DFT results

In2AlN2As (#156); r2SCAN meta-GGA; k at 193 nm 1.593
Si5C3 (P-4m2), on the lattice of Ge5C3; r2SCAN meta-GGA; average distance from each atom to its closest neighbor 2.096 Å; mean first-shell distance ⟨R⟩ for the Si site 2.240 Å
HfSnS3Se (#6); r2SCAN+D3(BJ); Voigt–Reuss–Hill shear modulus 21.21 GPa; VRH-averaged elastic modulus E 52.89 GPa; Poisson's ratio from the Hill-averaged bulk and shear moduli 0.246
AgInSe2 (#227); r2SCAN meta-GGA; density 7.011 g cm⁻³; average distance from each atom to its closest neighbor 2.808 Å; unit-cell parameter a 11.30 Å; vs lab value: AgInSe2 (chalcopyrite, I-42d): density 5.81 g/cm³ (X-ray)
NbPt4SSe9 (#156); r2SCAN+rVV10; volume 22 Å^3/atom
MoRuIrO6 (P-3m1), P-3m1 order with 0% unlike pairs; MACE-MPA-0 (machine-learned potential); energy relative to the ordered P3m1 structure -12.54 meV/atom
V3B2 (#127), (001)-plane biaxial strain: +1.6%; DFT (PBEsol); density of states within about 0.2 eV of the Fermi energy 0.400 states/eV per atom; ΔE vs. the undeformed cell 8.252 meV/atom; average in-plane stress (tensile positive) 8.550 GPa
Mn5Ta (#189); r2SCAN meta-GGA; volume 16 Å^3/atom
Li4Sr4As3P (Pm), at 1 GPa; r2SCAN meta-GGA (remark: doubtful: the cell isn't fully relaxed); average electron effective mass 0.49 m0
B2Al3N4P (#119); GW (G₀W₀@HSE06); calculated band gap 2.6 eV
VFeCoPd (#47); r2SCAN meta-GGA (remark: doubtful); density of states within about 0.2 eV of the Fermi energy 0.521 states/eV per atom; average Fermi velocity 3.322 10⁵ m/s; spin polarisation in the vicinity of the Fermi level -87.48 %; Voigt–Reuss–Hill shear modulus 101.0 GPa; VRH-averaged elastic modulus E 251.0 GPa; highest spin moment of any atom 2.808 Bohr magnetons
Ba4Bi2S (#139), pressure: 4.5 GPa; r2SCAN meta-GGA; volume 40 Å^3/atom
Ta3PdPt2 (P4/mmm); optB88-vdW; calculated band gap 0.0 eV
ordered CdS0.8Te0.2 (#82); SevenNet-0 (machine-learned potential); volume 28 Å^3/atom
AgCd2GaS4 (#31), (001)-plane biaxial strain: -4.5%; DFT (PBEsol); calculated band gap 0.9 eV; vs lab value: unstrained AgCd2GaS4 (Pmn21): band gap 2.15 eV (300 K)
rhombohedral BiFeO3 (#161); PBEsol+U; calculated Eg (direct) 2.326 eV
YCuSi (P63/mmc); PET-OMat-S (machine-learned potential); formation energy -0.7 eV/atom
CoPtRu2Si5 (#156); PET-OMat-S (machine-learned potential) (remark: without LO-TO splitting); top zone-centre optical mode 388 cm-1
Ga2Te5 (#36), [100] axis strained uniaxially by +0.8%; r2SCANh; calculated band gap 1.4 eV; vs lab value: Ga2Te5 (I4/m): smallest direct gap 1.36 eV (film, optical absorption corrected for scattering)
As2Se5 (#12); rev-vdW-DF2; mean first-shell distance ⟨R⟩ for the Se site 2.589 Å
stannite-type Cu2ZnGeSe4, (110)-plane biaxial strain: +0.75%; r2SCAN meta-GGA; unit-cell parameter a 5.584 Å; unit cell dimension c 11.27 Å; density 5.489 g cm⁻³; average distance from each atom to its closest neighbor 2.412 Å; shortest bond length from Se to its first coordination sphere 2.400 Å; longest center-to-vertex distance in the Se coordination polyhedron 2.490 Å; vs lab value: unstrained Cu2ZnGeSe4 (stannite, I-42m): a = 5.61, c = 11.047 Å (300 K), density 5.52 g/cm³ (X-ray)
ordered MgHf0.5Zr0.5RhGa (#115), ordering with P-4m2 symmetry, 67% of pairs unlike; PET-MAD-S 1.6 (machine-learned potential); volume 17 Å^3/atom
Ag2MnSeO6 (R3), spins 120° spiral; DFT (PBEsol); average distance from each atom to its closest neighbor 1.940 Å
α-HgS; rev-vdW-DF2; calculated band gap 1.1 eV; vs lab value: band gap 2.0 eV (α (cinnabar, hexagonal))